## Tl2Ba2O5 (Pnma)
r2SCAN results
electronic permittivity: 5.47
lowest optical vibration at Γ: 32 cm⁻¹
highest vibration at Γ, with the longitudinal shift: 607 cm⁻¹
mean frequency of the polar vibrations: 119 cm⁻¹

## xenotime YPO4
r2SCAN, Reuss's bound at 300 K results
Reuss bulk modulus at 300 K by r2SCAN: 138.4 GPa
measured: bulk modulus = 149 GPa (zircon, 300 K, synchrotron powder XRD)

## triclinic Na2Ba2UO2S4 (P-1)
r2SCAN results
density: 4.63 g/cm³
energy above competing phases: -31 meV/atom
cohesive energy: 4.98 eV/atom

## hexagonal strontium zirconium nitride SrZrN2 (P6_3/mmc)
HSE06 results
computed band gap: 1.42 eV

## LaRuB4 (Cmmm)
PBEsol results
mean linear thermal expansion at 300 K in the full quasi-harmonic approximation by PBEsol: 6.2 10⁻⁶/K
share of the other modes' expansion at 300 K that stiffening modes cancel, by PBEsol: 0.0 %

## monoclinic Zn2(NH2)Cl3 (C2)
r2SCAN+rVV10 results
shear modulus: 11.4 GPa
Young's modulus: 29 GPa

## tetragonal barium magnesium tin sulfide BaMgSnS4 (I-4)
r2SCAN results
hole mass in the heaviest direction: 2.25 mₑ
density-of-states mass of the holes: 1.36 mₑ
holes' distance to the next band at their edge: 0.36 eV
holes' least distance to the next band, among the states near their edge: 0.27 eV
ratio of the heavier carrier's mean mass to the lighter one's: 1.59
mean mass of the heavier carrier: 1.36 mₑ

## B2 RbCl
r2SCAN+rVV10 results
volume: 29.3 Å³/atom
measured: RbCl (Fm-3m): volume = 35.60 Å³/atom (diffraction)

## monoclinic Na2MgSiS4 (C2)
the Bethe-Salpeter equation (on r2SCAN's bands) results
total oscillator strength of the first bright exciton: 0.21 per nm³
height of the lowest singlet exciton above the lowest triplet: 378.6 meV
best-polarised oscillator strength of the first bright exciton: 0.6 per nm³
binding energy of the lowest singlet exciton by the Bethe-Salpeter equation: 0.862 eV
height of the first bright exciton above the lowest singlet: 0.000 meV

## monoclinic lithium cadmium oxide Li5CdO3 (P2/c)
HSE06 results
volume: 10.6 Å³/atom

## Ir2AlGe2 (P-3m1)
PBEsol results
resistivity at 300 K of a square wire 8 nm wide: 31.0 μΩ cm

## orthorhombic praseodymium ruthenium carbide PrRuC2 (Amm2)
r2SCAN results
density: 7.44 g/cm³
energy above competing phases: 68 meV/atom
states at Fermi level: 0.41 per eV per atom

## tetragonal lanthanum iridium germanide LaIr2Ge2 (I4/mmm)
anisotropic Eliashberg theory in PBEsol results
superconducting temperature by anisotropic Eliashberg theory: 0.0 K
measured: LaIr2Ge2 (P4/nmm): superconducting temperature = 1.5 K

## Ba2Sn (Fm-3m)
HSE06 results
electronic permittivity: 9.02
lowest optical vibration at Γ: 77 cm⁻¹
highest vibration at Γ, with the longitudinal shift: 114 cm⁻¹

## Cd(NO3)Br (P1)
at 0 K, r2SCAN+rVV10 results
largest clamped Pockels coefficient r: 4.24 pm/V
largest clamped n³r: 26.3 pm/V
clamped n³r over the permittivity along the field in the best direction: 3.50 pm/V

## rhombohedral intermetallic La4Yb (R-3m)
anisotropic Eliashberg theory in PBEsol results
superconducting temperature by anisotropic Eliashberg theory: 10.3 K

## perovskite-type LuRh3B
r2SCAN+rVV10 results
width of the hyperbolic range of photon energy: 0.00 eV
chroma C*: 8
lightness L*: 78
redness a*: 3
yellowness b*: -8
least plasma energy over polarisations: 3.65 eV

## rhombohedral cesium calcium fluoride Cs4CaF6 (R-3c)
r2SCAN results
density: 4.37 g/cm³
energy above competing phases: 22 meV/atom
cohesive energy: 4.16 eV/atom

## rhombohedral Ba2Sr2Ti3GeO12 (R-3m)
a symmetry test for piezoelectricity results
size of the longitudinal piezoelectric coefficient d along c: 0.0 pC/N
largest coupling of a longitudinal thickness vibration: 0.0 %
largest longitudinal piezoelectric strain coefficient: 0.0 pC/N
largest longitudinal piezoelectric stress coefficient: 0.00 C/m²
largest transverse coefficient e31,f of a clamped film: 0.00 C/m²
largest longitudinal piezoelectric voltage coefficient: 0 mV m/N

## hexagonal intermetallic W3Pt (P6_3/mmc)
r2SCAN results
energy of formation: 0.09 eV/atom

## tetragonal Ba3OsON4 (I4cm), temperature: 300
Boltzmann equation in PET-MAD, on a structure that the potential relaxed and DFT didn't results
share of the lattice thermal conductivity that is tunnelling between modes at 300 K by the Boltzmann equation in a learned potential: 25 %
share of the heat-carrying phonons' scattering that is by four-phonon collisions at 300 K by the Boltzmann equation in a learned potential: 15 %
free path beyond which half of the heat is carried at 300 K by the Boltzmann equation in a learned potential: 5.3 nm

## cubic intermetallic Ba2AuTl (Fm-3m)
anisotropic Eliashberg theory in PBEsol results
superconducting temperature by anisotropic Eliashberg theory: 0.9 K

## Ba2RuH6 (Fm-3m)
r2SCAN results
net moment: 0.00 μB/atom

## Cu2HfBr6 (R-3)
r2SCAN+rVV10 results
hole mass in the heaviest direction: 19.3 mₑ
holes' distance to the next band at their edge: 0.03 eV
electrons' least distance to the next band, among the states near their edge: 0.19 eV
holes' least distance to the next band, among the states near their edge: 0.00 eV
mean hole mass within the layers: 1.90 mₑ